orthorhombic CsRbS₂ in Imm2, No. 44, Se_S defect, x_Se = 12.5% | hybrid DFT (HSE06) | calculated widest DOS gap near the Fermi level EF: 2.653 eV | calculated E_LUMO − E_HOMO: 2.653 eV
Mg2PbMnO6 in R3, Sb substituting for Mg (site 1 of 2), 1 in 8 | AM05 (remark: doubtful: it includes the strain energy of another functional's geometry) | substitution energy: 2.52 eV
tetragonal Ta₃Ge₂ in P4/mbm, No. 127, neutral Cᵢ defect, 30 atoms/cell | hybrid DFT (HSE06) | average DOS within approximately ±0.4 eV of the Fermi level: 0.425 states/eV per atom
V2SeS3N6Cl4 in P1 | DFT (r2SCAN) (remark: doubtful: it includes the strain energy of another functional's geometry) | ΔH_mix relative to VS₂N₃Cl₂ (P1̄) and VSe₂N₃Cl₂ (P1̄): -2.974 meV/atom
monoclinic InGa₂Al₃P₆ in C2, No. 5 | hybrid DFT (HSE06) | minimum distance between any two atoms: 2.363 Å
Mg4ZnSe5 in R3m, (11-20) surface, 6.2 Å film | HLE17 | CBM depth below vacuum: 3.84 eV
Pd₂Zn₅, film with its surfaces parallel to the (100) planes, thickness ≈ 13 Å, Li substituted for the outermost Zn | hybrid DFT (HSE06) | E_vac − EF: 3.48 eV
Ca3Co4Ga2 in C2/m, (010) surface, 4.1 Å film | DFT (PBEsol) | average DOS within approximately ±0.2 eV of the Fermi level: 1.010 states/eV per atom | spin polarization near EF: -47.27 % | largest local magnetic moment (spin contribution): 1.382 μ_B
monoclinic Tl₂Se₃ in C2/c, No. 15, (010) slab, 6.3 Å thick film | hybrid DFT (HSE06) | ionization energy: 4.87 eV
monoclinic Sn₇Ge₆Si₃ in Pm, No. 6, Pb_Sn defect (site 1 of 7), 1 of 14 replaced | MACE-MPA-0 (machine-learned potential) | substitution energy: 0.52 eV
monoclinic YSc₄InN₆ in Pm, No. 6, neutral V_N defect (next to 2 In, 3 Sc and 1 Y), 24-atom cell, μi = μi(pure element) | LAK (remark: doubtful: it includes the strain energy of another functional's geometry) | E_form: 3.04 eV
monoclinic Cd₃Zn₁₄AuSe₁₂Te₆ in Cm, No. 8 | hybrid DFT (HSE06) | calculated widest DOS gap near the Fermi level EF: 1.342 eV | calculated E_LUMO − E_HOMO: 0.000 eV
PbHfO3 in P21/m, Sb substituting for Pb, 25% Sb | hybrid DFT (HSE06) | calculated widest DOS gap near the Fermi level EF: 2.237 eV | calculated E_LUMO − E_HOMO: 0.000 eV [measured: undoped PbHfO3 (perovskite, Pbam): band gap = 3.4 eV (optical measurement)]
Y₂Pd₂In, film with its surfaces parallel to the (100) planes, approximately 8 Å thick | DFT (PBEsol) | average DOS within approximately ±0.2 eV of the Fermi level: 0.649 states/eV per atom
tetragonal MnPt₇Si₂ in I4/mmm, No. 139, (100) slab, 3.9 Å thick film | DFT (r2SCAN) (remark: not the ground state) | average nearest-neighbor distance ⟨dNN⟩: 2.439 Å | slab thickness d between the centres of the outermost atoms: 2.210 Å | minimum distance between any two atoms: 2.390 Å
triclinic AuAg₅Zn₆ in P1̄, No. 2, neutral V_Zn defect (12-fold site), 24 atoms/cell | DFT (PBEsol) (remark: doubtful: a label or description may not fit the structure that was computed) | mean radial shift ⟨Δr⟩ of the defect's first neighbours (negative if inward): -0.047 Å
monoclinic NbMo₅ in C2/m, No. 12 | r2SCAN+SOC | average DOS within approximately ±0.4 eV of the Fermi level: 0.526 states/eV per atom
monoclinic AgCu₃ in C2/m, No. 12, Pd_Cu defect (next to 4 Ag and 8 Cu), x_Pd = 5.56% | DFT (PBEsol) | average DOS within approximately ±0.4 eV of the Fermi level: 0.302 states/eV per atom
GeSbTe₃, S_Te defect (next to 1 Ge and 2 Sb) in a sheet, x_S = 8.33% | DFT (PBEsol) (remark: doubtful) | E_vac − EF: 5.00 eV
Sc4GeO8 in C2/m | hybrid DFT (HSE06) | cell volume per atom: 11.9 Å³ per atom
HgZn2S2Se in P3m1, (11-20) surface, 4.0 Å film | r2SCAN+SOC (remark: doubtful: it includes the strain energy of another functional's geometry) | surface energy σ: 0.29 J/m^2
K2Li2PbO4 in C2/m | vdW-DF-cx | hole effective mass mh* harmonically averaged over directions: 2.884 m0
monoclinic BaCuBiSe₃ in P2₁/m, No. 11, (010) slab, 4.2 Å thick film | DFT (r2SCAN) | CBM depth below vacuum: 2.88 eV
Pt5SSe8Te in P3m1 | HSE06+D3(BJ) | average DOS within approximately ±0.4 eV of the Fermi level: 0.177 states/eV per atom